DFT results

Q: What does DFT (PBEsol) give for Pt$_{\mathrm{Rh}}$ in Ca$_{2}$Rh (space group Fm-3m) (1 in 16)?
A: The D(E) averaged from about 0.4 eV below to about 0.4 eV above E$_{F}$ is 0.614 states/eV per atom.

Q: What does r2SCAN meta-GGA give for the (010) surface of Ta$_{5}$W (space group Cmmm) (13.8 Å film)?
A: The WF is 4.9 eV.

Q: What does DFT-LDA give for MgMnTe$_{2}$ (space group P-4m2) (remark: not the ground state)?
A: The largest local magnetic moment (spin contribution) is 4.067 μB.

Q: What does HSE06 hybrid DFT give for the (100) surface of TiNbAu (space group P4/nmm) (8.3 Å film) (remark: doubtful: it includes the strain energy of another functional's geometry)?
A: The surface formation energy is 2.1 J m⁻².

Q: What does HSE06 hybrid DFT give for the (101) surface of Cd$_{2}$P$_{2}$Ra (space group I4/mmm) (12.2 Å film)?
A: The computed band-gap energy is 1.2 eV.

Task: estimate the PET-MAD-S 1.6 (machine-learned potential) result for neutral Va$_{\mathrm{Ag}}$ (next to 8 Ag and 4 Au) in Ag$_{2}$Au (space group I4$_{1}$/amd) (24-atom cell, Ag-rich).
Answer: formation energy E$_{f}$ 0.8 eV

Task: estimate the DFT (PBEsol) result for Cd$_{2}$SSe$_{7}$Te$_{2}$Zn$_{8}$ (space group C2).
Answer: direction-averaged hole mass m$_{h}$ (harmonic mean) 0.519 m_0 and formation energy referenced to the Imm2 phases of CdZn$_{4}$Se$_{4}$Te and CdZn$_{4}$S$_{4}$Te 2.110 meV atom⁻¹

Q: What does HSE06 hybrid DFT give for the (001) surface of ScGe$_{2}$ (scandium digermanide) (space group Cmcm) (3.8 Å film)?
A: The D(E) averaged from about 0.2 eV below to about 0.2 eV above E$_{F}$ is 0.123 states/eV per atom.

Q: What does r2SCAN meta-GGA give for Ag$_{\mathrm{Ge}}$ in GeNiPd (space group P4/nmm) (1 in 8)?
A: The energy of substitution is 2.0 eV.

Task: estimate the DFT (PBEsol) result for In$_{\mathrm{Zn}}$ (next to 2 Se and 2 Te) in SSe$_{2}$TeZn$_{4}$ (space group Amm2) (1 in 16).
Answer: energy of substitution 1.5 eV

Q: What does DFT (PBEsol) give for S$_{\mathrm{O}}$ (site 5 of 6) in monoclinic strontium metaniobate (1 in 24)?
A: The computed largest gap near E$_{F}$ is 1.820 eV and the computed gap between the highest occupied and lowest unoccupied levels is 1.820 eV.
Measurements on undoped SrNb2O6 (P21/c) find a band gap of 4.18 eV (powder, UV-vis diffuse reflectance absorption edge).

Task: estimate the HSE06 hybrid DFT result for GaNbPd (space group I4mm).
Answer: D(E) averaged from about 0.2 eV below to about 0.2 eV above E$_{F}$ 0.322 states/eV per atom and average v$_{F}$ 6.032 10⁵ m/s

Q: What does r2SCAN meta-GGA give for the (10-11) surface of Cl$_{6}$Mn$_{2}$Pb (space group P-31m) (12.4 Å film)?
A: The ionization energy is 6.4 eV.

Q: What does rVV10 give for neutral Ga$_{\mathrm{i}}$ in Ga$_{8}$S$_{3}$SeTe$_{4}$ (space group Pm) (32-atom cell, from the pure elements) (remark: doubtful)?
A: The formation energy E$_{f}$ is 0.9 eV.

Task: estimate the r2SCAN-L result for a neutral H interstitial in Nb2MoGa2 (space group P4/mbm) (30-atom cell).
Answer: D(E) averaged from about 0.4 eV below to about 0.4 eV above E$_{F}$ 0.453 states/eV per atom

Task: estimate the HSE06 hybrid DFT result for Ag4AlGa3Se8 (space group P1).
Answer: electron effective mass m* 0.13 m_0

Task: estimate the r2SCAN meta-GGA result for neutral In$_{\mathrm{Sb}}$ (site 3 of 6) in Al$_{2}$InSb$_{3}$ (space group Pm) (48-atom cell).
Answer: mean outward NN displacement Δr around the defect 0.000 Å and largest displacement magnitude among host-lattice atoms 0.090 Å

Task: estimate the DFT (PBEsol) result for the (100) surface of Ca$_{2}$Mg$_{5}$Y (space group I4/mmm) (10.7 Å film).
Answer: surface formation energy 0.8 J m⁻²

Q: What does DFT-LDA give for TiTa2VSi8 (space group C2)?
A: The D(E) averaged from about 0.4 eV below to about 0.4 eV above E$_{F}$ is 0.474 states/eV per atom.

Task: estimate the r2SCAN meta-GGA result for the (010) surface of RuRh2Pt6 (space group C2/m) (7.7 Å film).
Answer: mean NN distance 2.674 Å, film thickness measured between the outermost atomic centers 5.786 Å and shortest interatomic distance d$_{min}$ 2.645 Å

Q: What does HSE06+D3(BJ) give for P$_{\mathrm{S}}$ (next to 3 Ti) in MoS$_{2}$Se$_{2}$Ti (space group P3m1) (1 in 8)?
A: The D(E) averaged from about 0.4 eV below to about 0.4 eV above E$_{F}$ is 0.134 states/eV per atom.

Q: What does HSE06 hybrid DFT give for the (11-20) surface of AsGa$_{3}$In$_{2}$Sb$_{4}$ (space group R3m) (6.6 Å film)?
A: The computed band-gap energy is 0.7 eV.

Q: What does r2SCAN meta-GGA give for Al$_{7}$Rh$_{8}$Sb (space group I4/mmm) (close pair)?
A: The D(E) averaged from about 0.4 eV below to about 0.4 eV above E$_{F}$ is 0.337 states/eV per atom.

Task: estimate the PBEsol+DMFT result for a neutral Mo interstitial in V2ReMoS8 (space group Pmm2) (24-atom cell).
Answer: largest persistent d-electron local moment in the paramagnet 2.416 μB and largest unscreened (instantaneous) d-shell local moment 2.774 μB

Task: estimate the DFT (PBEsol) result for the (001) surface of CuSbTi (space group I4/mmm) (13.4 Å film).
Answer: D(E) averaged from about 0.2 eV below to about 0.2 eV above E$_{F}$ 0.702 states/eV per atom

Q: What does DFT (PBEsol) give for neutral Va$_{\mathrm{B}}$ (site 1 of 2) in B$_{2}$Cd$_{3}$O$_{6}$ (space group P-1) (44-atom cell, from the pure elements)?
A: The formation energy E$_{f}$ is 8.6 eV.

Task: estimate the PET-OMat-S (machine-learned potential) result for the (110) surface of IrCo4 (space group I4/m) (7.9 Å film).
Answer: surface formation energy 2.6 J m⁻²

Q: What does HSE06 hybrid DFT give for delta-hafnium nitride?
A: The D(E) averaged from about 0.4 eV below to about 0.4 eV above E$_{F}$ is 0.257 states/eV per atom.

Q: What does HISS give for a sheet of NiSe2 (space group P-3m1) (5 layers)?
A: The computed band-gap energy is 0.0 eV.

Q: What does vdW-DF3-opt1 give for the (110) surface of Ag$_{5}$Al$_{4}$ (space group I4/mmm) (12.3 Å film) (remark: doubtful)?
A: The D(E) averaged from about 0.2 eV below to about 0.2 eV above E$_{F}$ is 0.317 states/eV per atom.

Q: What does rVV10 give for a neutral Cu vacancy (4-fold site) in Cu7BiO12 (space group Im-3) (40-atom cell)?
A: The D(E) averaged from about 0.4 eV below to about 0.4 eV above E$_{F}$ is 0.581 states/eV per atom.

Task: estimate the DFT (PBEsol) result for the (100) surface of Al$_{4}$Ga$_{2}$La (space group Cmmm) (6.3 Å film).
Answer: surface formation energy 1.0 J m⁻²